Simulation summary

| crystal | space group | case | functional | remark | result | lab value |
|---|---|---|---|---|---|---|
| NaBiTe2 | R3m | - | DFT-PBEsol | doubtful: two programs disagree under PBEsol | κL along the c axis at 300 K 0.753 W/mK | NaBiTe2 (alloy, Fm-3m): thermal conductivity = 0.64 W/(m K) (300 K) |
| Ga3Al2Sb5 | R3m | - | DFT-r2SCAN | doubtful: two programs disagree under PBEsol | κL along the c axis at 300 K 30.47 W/mK | - |
| WZ GaAs | - | - | DFT-PBEsol | doubtful: two programs disagree under PBEsol | κL along the c axis at 300 K 33.76 W/mK | GaAs (F-43m): thermal conductivity = 0.46 W/(cm K) (300 K) |
| Mg2Zn3Se4Te | R3m | - | DFT-PBEsol | doubtful | κL along the c axis at 300 K 3.142 W/mK | - |
| GeSi2 | I41/amd | at 0.5 GPa | DFT-r2SCAN | doubtful: two programs disagree under PBEsol | κL along the c axis at 300 K 53.81 W/mK | - |
| AgTl3P2Se2 | P-4m2 | - | DFT-r2SCAN | doubtful: two programs disagree under PBEsol | κL along the c axis at 300 K 1.440 W/mK | - |
| GaAl2N3 | I4/mmm | - | DFT-r2SCAN | doubtful | κL along the c axis at 300 K 21.60 W/mK | - |
| Mg3BN3 | P4/mmm | - | DFT-PBEsol | doubtful | κL along the c axis at 300 K 10.95 W/mK | - |
| MgZn4S4Se | R3m | - | DFT-PBEsol | doubtful | κL along the c axis at 300 K 8.589 W/mK | - |
| ZnIn2GeO6 | R-3 | - | DFT-r2SCAN | doubtful | κL along the c axis at 300 K 3.601 W/mK | - |
| In2Al4P5Sb | P3m1 | - | DFT-r2SCAN | doubtful | κL along the c axis at 300 K 11.23 W/mK | - |
| Ga5P4Sb | R3m | - | DFT-r2SCAN | doubtful | κL along the c axis at 300 K 14.99 W/mK | - |
| Ga4P2AsSb | P3m1 | - | DFT-PBEsol | doubtful | κL along the c axis at 300 K 13.44 W/mK | - |
| chalcopyrite CuInSe2 | I-42d | - | DFT-r2SCAN | doubtful | κL along the c axis at 300 K 7.327 W/mK | thermal conductivity = 3.7 W/(m K) (298 K) |
| CdInPSe | R3m | - | DFT-PBEsol | doubtful: two programs disagree under PBEsol | κL along the c axis at 300 K 10.82 W/mK | - |
| chalcopyrite AgGaS2 | - | - | DFT-r2SCAN | doubtful: two programs disagree under PBEsol | κL along the c axis at 300 K 1.187 W/mK; mean κ_lat of the monoisotopic crystal at T = 300 K 1.302 W/mK | thermal conductivity = 1.4 W/(m K) (along c, 293 K) |
| Be3Cd3S5Se | P3m1 | - | DFT-r2SCAN | doubtful | κL along the c axis at 300 K 1.677 W/mK | - |
| BSe | P-3m1 | - | rev-vdW-DF2 | doubtful: two programs disagree under rev-vdW-DF2 | κL along the c axis at 300 K 3.889 W/mK | - |
| MgHgSeTe | R3m | - | DFT-PBEsol | doubtful | κL along the c axis at 300 K 1.561 W/mK | - |
| Al2B2P3Sb | R3m | - | DFT-r2SCAN | doubtful | κL along the c axis at 300 K 16.08 W/mK | - |
| SbSeI | P3m1 | - | rev-vdW-DF2 | doubtful | κL along the c axis at 300 K 0.830 W/mK | - |
| InAl5Sb6 | P3m1 | - | DFT-PBEsol | doubtful | κL along the c axis at 300 K 8.586 W/mK | - |
| Mg2HgZnS4 | P3m1 | - | DFT-r2SCAN | doubtful | κL along the c axis at 300 K 1.131 W/mK | - |
| MgCdZnTe3 | R3m | - | DFT-r2SCAN | doubtful | κL along the c axis at 300 K 4.487 W/mK | - |